1. stannite copper cadmium tin selenide, at 2 GPa: DFT (r2SCAN) average volume per atom 23.8 A^3/atom; vs experimental value: Cu2CdSnSe4 (I-42m) at ambient pressure: volume = 24.26 Å³/atom (diffraction)
2. SrCdSi₃ (I4mm): PBE+D3 average volume per atom 21.0 A^3/atom
3. Mg₂ZnO₃ (Immm), -2% biaxial strain in the (010) plane: revPBE average volume per atom 9.8 A^3/atom
4. Ni₃AuCu₂Sn₂ (Pm), -1.2% biaxial strain in the (001) plane: PET-OMat-S (machine-learned potential) average volume per atom 14.4 A^3/atom
5. Fe4PtNi5 (P2/m), -4.5% biaxial strain in the (100) plane: SevenNet-0 (machine-learned potential) average volume per atom 11.3 A^3/atom
6. titanium orthosilicate (Pmc2₁): DFT (PBEsol) average volume per atom 18.7 A^3/atom
7. Ga₃PAs₂ (Cm): GFN1-xTB (tight binding) average volume per atom 23.5 A^3/atom
8. ordered W₀.₅Mo₀.₅N (P3m1): DFT (r2SCAN) average volume per atom 10.1 A^3/atom